crystal; space group; system; measured; functional; remark; result
CuAu-ordered CuInS2; P-4m2; Sb substituting for In, 1 in 8; undoped CuInS2 (chalcopyrite, I-42d): band gap = 1.55 eV (single crystal, optical absorption); HSE06; -; "calculated widest gap near the Fermi level 1.336 eV; calculated gap between filled and empty levels 1.336 eV"
anticotunnite Li2S(010) slab; -; 5.6 Å film; -; r²SCAN; -; electron affinity 1.79 eV
ilmenite-type LiNbO3; R-3; Y_Nb defect, 1 in 8; -; HSE06; doubtful: this method may have relaxed the cell to another structure than the given one; "lattice constant a 5.385 Å; lattice constant c 14.88 Å; change in volume per atom 6.851 %"
Ca3F2Sn; Cmcm; neutral V_F defect, 24-atom cell; -; RS-DDH; -; "calculated widest gap near the Fermi level 0.930 eV; calculated gap between filled and empty levels 0.930 eV; net spin moment of the cell 1 μB; largest spin moment on one atom 0.039 μB"
Cu2HgSe2SiTe2; C2; Sb_Te defect, 1 in 8; -; vdW-DF2; doubtful: it includes the strain energy of another functional's geometry; substitution energy 0.58 eV
theta-MnN; I4/mmm; vanadium on the manganese site, 1 in 16; -; HISS; doubtful; net spin moment of the cell 2.194 μB
ordered Hf0.5Ti0.5TaSe4; -; P_Se defect (site 1 of 8) in a sheet, 1 in 32; -; r²SCAN; doubtful: the cells may differ in a second way, such as a distortion that only some of them made, so their differences needn't come from the stated change; substitution energy 0.86 eV
LiMnNaS2; P1; -; -; HSE06; -; "calculated widest gap near the Fermi level 3.529 eV; calculated gap between filled and empty levels 3.529 eV; largest spin moment on one atom 4.219 μB"
B2La5N4O2; P-1; F_O defect, 1 in 4; -; r²SCAN; -; substitution energy 0.57 eV
ordered Ga2.5Al0.5N2As; Cm; neutral V_Ga defect (site 3 of 5), 36-atom cell; -; r²SCAN; doubtful: the result may have an error that comes from the set-up or the analysis; mean outward shift of the defect site's first shell of neighbours 0.261 Å
Ti2V2C3N; R-3m; -; -; GGA-PBEsol; -; formation energy -1.00 eV/atom
PbSSnTe(110) slab; P21/m; 11.0 Å film; -; GGA-PBEsol; -; surface energy 0.29 J/m2
CsTeTl; P3m1; Hg_Tl defect, 1 in 9; -; LDA; doubtful; "net spin moment of the cell 0.492 μB; largest spin moment on one atom 0.061 μB"
NiRhSb2Ti2(11-20) slab; R3m; 6.3 Å film; -; HSE06; -; density of states within about 0.2 eV of the Fermi level 0.435 states/eV per atom
AgAu6In3(001) slab; P21/m; 10.1 Å film; -; r²SCAN; -; surface energy 0.67 J/m2
Ge2NiYZn; I-4m2; -; -; GGA-PBEsol; -; density of states within about 0.4 eV of the Fermi level 0.248 states/eV per atom
LiNbTe2; P63/mmc; neutral Nb_Te defect, 32-atom cell; -; MS0; -; "net spin moment of the cell 1 μB; largest spin moment on one atom 0.437 μB"
Ca2In3O8Sc; Cm; -; -; HSE06; -; formation energy -2.39 eV/atom
AgGeInS4; I-4; P_S defect, 1 in 20; -; r2SCAN+D3(BJ)-ATM; doubtful: it includes the strain energy of another functional's geometry; substitution energy 1.94 eV
ordered Zr0.625Ti0.375N; Cmm2; neutral V_Zr defect (site 4 of 4), 32-atom cell, from the pure elements; -; GGA-PBEsol; -; formation energy 3.36 eV
CLaZn; C2/m; Ni_Zn defect, 1 in 8; -; HSEsol; -; density of states within about 0.4 eV of the Fermi level 0.570 states/eV per atom
Mg2Cd2S3Te; P3m1; (11-20) surface, 8.4 Å film; -; r2SCAN+D3(BJ); -; ionization energy 5.77 eV
RuSiTa(010) slab; Pnma; 7.7 Å film; bulk RuSiTa (oI36, Ima2): band gap = 0 eV (a metal, no gap); r2SCAN+SOC; -; calculated band gap 0.00 eV
ordered Li2SiTe0.5Se2S0.5; Cm; -; -; GGA-PBEsol; -; volume 23.0 Å³/atom
V3Mo3B4; C2; Nb substituting for V (6-fold site), 1 in 9; -; GGA-PBEsol; -; density of states within about 0.4 eV of the Fermi level 0.457 states/eV per atom
paramontroseite O2V(100) slab; Pnma; 9.3 Å film; -; GGA-PBEsol; -; surface energy 0.50 J/m2
ordered Zr0.5Ti0.5AsTe0.5Se0.5; Imm2; -; -; r²SCAN; -; volume 20.6 Å³/atom
ordered Nb0.5Ta1.5C; C2/m; -; -; r²SCAN; -; volume 13.9 Å³/atom
Cu3Nb2O8; P-1; -; -; PBEsol+DMFT; not the ground state; "largest lasting moment of a d shell in the paramagnet 0.907 μB; largest instantaneous moment of a d shell 0.970 μB"
Pb3Se4Sn; -; (110) slab, about 12 Å thick ({100} on the underlying cubic axes), with Zn for the outermost Sn; -; r²SCAN; -; ionization energy 4.19 eV
HfIrRhSc; F-43m; Ni_Rh defect, 1 in 8; -; HSE06; -; substitution energy 1.09 eV
AsGa7P6; Cm; Te_P defect (site 4 of 6), 1 in 12; -; r²SCAN; -; "lattice constant a 12.92 Å; lattice constant b 3.935 Å; lattice constant c 11.73 Å; mean distance from the doped site to its 4 nearest neighbours 2.673 Å; change in volume per atom 2.986 %"